Simulation summary

| compound | space group | functional | result | measured |
|---|---|---|---|---|
| Zr2Mo2C3 | C2/m | DFT-r2SCAN | free-carrier plasma frequency 4.0 eV; rms Fermi velocity 0.44 ×10⁶ m/s; logarithmic moment ω_ln of the Eliashberg function 28 meV; Allen–Dynes root-mean-square phonon frequency ω_2 41 meV; Eliashberg function moment 2∫ω α²F(ω) dω 830 meV²; phonon energy at 50% of the integrated e-ph coupling strength λ 24 meV | - |
| Rh2Ga9 | Pc | DFT-PBEsol | free-carrier plasma frequency 3.1 eV; rms Fermi velocity 0.50 ×10⁶ m/s; logarithmic moment ω_ln of the Eliashberg function 11 meV; Allen–Dynes root-mean-square phonon frequency ω_2 14 meV; Eliashberg function moment 2∫ω α²F(ω) dω 110 meV²; phonon energy at 50% of the integrated e-ph coupling strength λ 11 meV | - |
| SrCaNi2In4 | Amm2 | DFT-r2SCAN | free-carrier plasma frequency 4.2 eV; rms Fermi velocity 0.58 ×10⁶ m/s; logarithmic moment ω_ln of the Eliashberg function 11 meV; Allen–Dynes root-mean-square phonon frequency ω_2 14 meV; Eliashberg function moment 2∫ω α²F(ω) dω 53 meV²; phonon energy at 50% of the integrated e-ph coupling strength λ 12 meV | - |
| orthorhombic Rh3Si4 | Pnma | DFT-PBEsol | free-carrier plasma frequency 3.2 eV; rms Fermi velocity 0.66 ×10⁶ m/s; logarithmic moment ω_ln of the Eliashberg function 19 meV; Allen–Dynes root-mean-square phonon frequency ω_2 26 meV; Eliashberg function moment 2∫ω α²F(ω) dω 160 meV²; phonon energy at 50% of the integrated e-ph coupling strength λ 16 meV | - |
| orthorhombic RhPdGe2 | Pmc21 | DFT-r2SCAN | plasma frequency along the a axis 4.9 eV; Drude plasma frequency along b 2.4 eV; c-axis plasma frequency 3.2 eV | - |
| tetragonal SrPtIn6 | P4/mmm | PBEsol with spin–orbit coupling | free-carrier plasma frequency 4.7 eV; rms Fermi velocity 0.83 ×10⁶ m/s; total density of states at E_F (spin up + spin down) 0.31 per eV per atom; λ_ep 0.39; transport electron-phonon coupling constant 0.38; phonon energy at which the cumulative transport electron-phonon coupling reaches half its total 8.3 meV | - |
| tetragonal HfTiN2 | I41/amd | PBEsol with spin–orbit coupling | plasma frequency along the a axis 7.9 eV; c-axis plasma frequency 6.5 eV | - |
| tetragonal Nb5Cu4Si4 | I4/m | DFT-r2SCAN | free-carrier plasma frequency 2.5 eV; rms Fermi velocity 0.36 ×10⁶ m/s; logarithmic moment ω_ln of the Eliashberg function 23 meV; Allen–Dynes root-mean-square phonon frequency ω_2 28 meV; Eliashberg function moment 2∫ω α²F(ω) dω 160 meV²; phonon energy at 50% of the integrated e-ph coupling strength λ 22 meV | - |
| orthorhombic TaW3 | Immm | PBEsol with spin–orbit coupling | free-carrier plasma frequency 6.4 eV; rms Fermi velocity 0.81 ×10⁶ m/s; logarithmic moment ω_ln of the Eliashberg function 18 meV; Allen–Dynes root-mean-square phonon frequency ω_2 20 meV; Eliashberg function moment 2∫ω α²F(ω) dω 69 meV²; phonon energy at 50% of the integrated e-ph coupling strength λ 20 meV | - |
| Ta2Te | P4/nmm | DFT-r2SCAN | plasma frequency along the a axis 2.6 eV; c-axis plasma frequency 1.3 eV | - |
| orthorhombic Pd2PtAg | Cmmm | DFT-r2SCAN | free-carrier plasma frequency 6.4 eV; rms Fermi velocity 0.49 ×10⁶ m/s; logarithmic moment ω_ln of the Eliashberg function 12 meV; Allen–Dynes root-mean-square phonon frequency ω_2 14 meV; Eliashberg function moment 2∫ω α²F(ω) dω 55 meV²; phonon energy at 50% of the integrated e-ph coupling strength λ 13 meV | - |
| tetragonal BaPd2P2 | P4/mmm | DFT-r2SCAN | free-carrier plasma frequency 4.5 eV; rms Fermi velocity 0.90 ×10⁶ m/s; logarithmic moment ω_ln of the Eliashberg function 14 meV; Allen–Dynes root-mean-square phonon frequency ω_2 21 meV; Eliashberg function moment 2∫ω α²F(ω) dω 150 meV²; phonon energy at 50% of the integrated e-ph coupling strength λ 11 meV | - |
| tetragonal NbCuSi2 | P4/nmm | DFT-r2SCAN | free-carrier plasma frequency 2.3 eV; rms Fermi velocity 0.40 ×10⁶ m/s; total density of states at E_F (spin up + spin down) 0.17 per eV per atom; λ_ep 0.13; transport electron-phonon coupling constant 0.14; phonon energy at which the cumulative transport electron-phonon coupling reaches half its total 38 meV | - |
| cubic Hf3In | Pm-3m | DFT-r2SCAN | free-carrier plasma frequency 3.6 eV; rms Fermi velocity 0.39 ×10⁶ m/s; total density of states at E_F (spin up + spin down) 0.71 per eV per atom; λ_ep 0.38; transport electron-phonon coupling constant 0.39; phonon energy at which the cumulative transport electron-phonon coupling reaches half its total 13 meV | - |
| ScMgRh4Al2 | P4/mmm | DFT-r2SCAN | free-carrier plasma frequency 4.3 eV; rms Fermi velocity 0.69 ×10⁶ m/s; total density of states at E_F (spin up + spin down) 0.21 per eV per atom; λ_ep 0.08; transport electron-phonon coupling constant 0.08; phonon energy at which the cumulative transport electron-phonon coupling reaches half its total 20 meV | - |
| tetragonal Nb3Ge2 | P4/mbm | DFT-r2SCAN | free-carrier plasma frequency 3.7 eV; rms Fermi velocity 0.37 ×10⁶ m/s; logarithmic moment ω_ln of the Eliashberg function 16 meV; Allen–Dynes root-mean-square phonon frequency ω_2 18 meV; Eliashberg function moment 2∫ω α²F(ω) dω 300 meV²; phonon energy at 50% of the integrated e-ph coupling strength λ 15 meV | - |
| hexagonal Zr2SbP | P63/mmc | PBEsol with spin–orbit coupling | plasma frequency along the a axis 2.4 eV; c-axis plasma frequency 2.0 eV | - |
| orthorhombic BaSn | Cmcm | PBEsol with spin–orbit coupling | free-carrier plasma frequency 1.8 eV; rms Fermi velocity 0.38 ×10⁶ m/s; total density of states at E_F (spin up + spin down) 0.34 per eV per atom; λ_ep 0.19; transport electron-phonon coupling constant 0.20; phonon energy at which the cumulative transport electron-phonon coupling reaches half its total 9.0 meV | - |
| tetragonal Ti3Mn2Pt | P4/mmm | PBEsol with spin–orbit coupling | plasma frequency along the a axis 3.3 eV; c-axis plasma frequency 2.8 eV | - |
| tetragonal MgZrBi | P4/nmm | DFT-r2SCAN | free-carrier plasma frequency 2.9 eV; rms Fermi velocity 0.59 ×10⁶ m/s; total density of states at E_F (spin up + spin down) 0.23 per eV per atom; λ_ep 0.11; transport electron-phonon coupling constant 0.13; phonon energy at which the cumulative transport electron-phonon coupling reaches half its total 19 meV | - |
| hexagonal ThRhGa | P-62m | DFT-r2SCAN | plasma frequency along the a axis 3.0 eV; c-axis plasma frequency 3.9 eV | - |
| PdTe2 | P-3m1 | PBEsol with spin–orbit coupling | free-carrier plasma frequency 5.3 eV; rms Fermi velocity 0.71 ×10⁶ m/s; logarithmic moment ω_ln of the Eliashberg function 11 meV; Allen–Dynes root-mean-square phonon frequency ω_2 12 meV; Eliashberg function moment 2∫ω α²F(ω) dω 82 meV²; phonon energy at 50% of the integrated e-ph coupling strength λ 11 meV | plasma energy = 4.5 eV (in the basal plane, 10 K, infrared reflectivity) |
| hexagonal PrPtSb | P63mc | DFT-r2SCAN | plasma frequency along the a axis 2.6 eV; c-axis plasma frequency 1.7 eV | - |
| hexagonal Hf4AlSnC2 | P-6m2 | PBEsol with spin–orbit coupling | plasma frequency along the a axis 4.4 eV; c-axis plasma frequency 3.0 eV | - |